crystal  space group  functional  result  experimental value
MoSrF$_{4}$  I4/mcm, #140  a test of r²SCAN+U's magnetic order (no splitting calculated)  average altermagnetic splitting ⟨ΔE⟩ from HSE06 0.000 eV  -
AlBa$_{3}$S$_{4}$Cl  Pnma, #62  r²SCAN+rVV10  heat of formation -2.34 eV/atom  -
ordered Cs$_{0.75}$Li$_{0.25}$Pb  Pmn2$_{1}$, #31  r²SCAN  V/N 49.6 A^3/atom  -
Mg$_{3}$Se$_{5}$I$_{4}$  C2, #5  HSE06+D3  magnetic moment per atom 0.00 μ_B/atom  -
CrCo$_{2}$AgSe$_{4}$  C2/m, #12  r²SCAN  V/N 22.2 A^3/atom  -
Be$_{4}$Ni$_{3}$Mn  P4/mmm, #123  r²SCAN+rVV10  V/N 9.0 A^3/atom  -
MnSb$_{2}$O$_{6}$ (manganese antimonate)  P-31m, #162  r²SCAN+U  computed lowest direct bandgap 2.06 eV  MnSb2O6 (P321): band gap = 1.78 eV (nanostructure, photoacoustic spectroscopy)
K$_{2}$TiO$_{3}$ (potassium metatitanate)  Cmc2$_{1}$, #36  r²SCAN  computed E$_{gap}$ 4.36 eV  -
Sn$_{3}$V$_{3}$CsSb$_{2}$  P3m1, #156  r²SCAN  crystallographic density D$_{x}$ 5.81 g/cm^3; E$_{coh}$ 3.52 eV/atom; D(E$_{F}$) 0.396 per eV per atom  -
Na2ZnSiS4  Pna21  HSEsol  computed E$_{gap}$ 4.12 eV  -
SrLu$_{2}$O$_{4}$ (strontium lutetium oxide)  P2/m, #10  r²SCAN  heat of formation -3.48 eV/atom  -
PtInAl  P4/nmm  r²SCAN  heat of formation -0.78 eV/atom  -